DFT results

Calculations on GaY in Cmcm with DFT-PBEsol yield a net magnetization of 0.00 μB per atom.
As measured, Gd2CuO4 (I4/mmm) has a volume of 12.75 Å³/atom (diffraction). Calculations on Gd2CuO4 (gadolinium cuprate) in I4/mmm with r2SCAN0 yield a volume of 12.7 Å3/atom.
Measurements on CoB (Pnma) find a = 5.25, b = 3.042, c = 3.956 Å (powder X-ray diffraction, on the paper's own axes). Calculations on CoB (cobalt monoboride) in Pnma with revPBE yield a unit-cell edge length a of 5.192 angstrom, a unit-cell edge length b of 3.074 angstrom and a cell parameter along the c axis of 3.933 angstrom.
When WCeO4Cl (Pc) is measured, the volume is 15.78 Å³/atom (298 K, diffraction). With B3LYP, we obtain for WCeO4Cl in Pc a volume of 16.6 Å3/atom.
With revTPSS, we obtain for ZnErCsSe3 in Cmcm an E_f of -1.47 eV/atom.
In the lab, LiGaO2 (Pna21) shows a volume of 10.75 Å³/atom (diffraction). Calculations on beta-lithium gallate with vdW-DF2 yield a volume of 11.5 Å3/atom.
Experimentally, LaAlO3 (R-3c) has a band gap of 5.6 eV (single crystal, optical measurement). With HSE06+D3, we obtain for rhombohedral LaAlO3 in R-3c a calculated direct band gap of 5.45 eV.
Measurements on Ni3S4 (Fd-3m) find a volume of 16.05 Å³/atom (diffraction). Calculations on spinel trinickel tetrasulfide with OFR2 yield a volume of 14.7 Å3/atom.
Experimentally, C (P63/mmc) has a = 2.461, c = 6.708 Å (graphite, 288 K, natural specimen, X-ray diffraction). Calculations on graphite (C) in P63/mmc with OFR2 yield a unit-cell edge length a of 2.468 angstrom and a cell parameter along the c axis of 6.745 angstrom.
With r2SCAN0, we obtain for ε-iron monosilicide a spin moment at the Fe site of 2.33 μB.
As measured, In6S7 (P21/m) has a volume of 22.86 Å³/atom (diffraction). With DFT-r2SCAN, we obtain for In6S7 (hexaindium heptasulfide) in P2_1/m a volume of 23.4 Å3/atom.
Experimentally, PrAs (Fm-3m) has a formation enthalpy of -73.4 kcal/mol (NaCl structure). Calculations on PrAs in Fm-3m with RPBE yield an E_f of -1.46 eV/atom.
Experimentally, V2C (phase not stated) has a formation enthalpy of -35.4 kcal/mol (298 K). With vdW-DF2, we obtain for V2C in Pbcn an E_f of -0.37 eV/atom.
Experiment gives Li2BeF4 (R-3) a = 13.19, c = 8.87 Å (H1_3 type). Calculations on phenakite-type FLiBe with B3LYP yield a unit-cell edge length a of 13.350 angstrom and a cell parameter along the c axis of 8.912 angstrom.
When ZrSiS (P4/nmm) is measured, the bulk modulus is 141 GPa (tetragonal PbFCl-type, high-pressure synchrotron XRD). With rVV10, we obtain for ZrSiS (zirconium silicon sulfide) in P4/nmm a K0 of 122 GPa.
In the lab, LaScO3 (Pnma) shows a band gap of 6.0 eV (onset of optical conductivity). With r2SCAN with independent particles and HSE06's gap, where absorption reaches 1 per μm, we obtain for orthorhombic lanthanum scandate (single point on the r2SCAN geometry) a calculated optical band gap energy of 6.03 eV.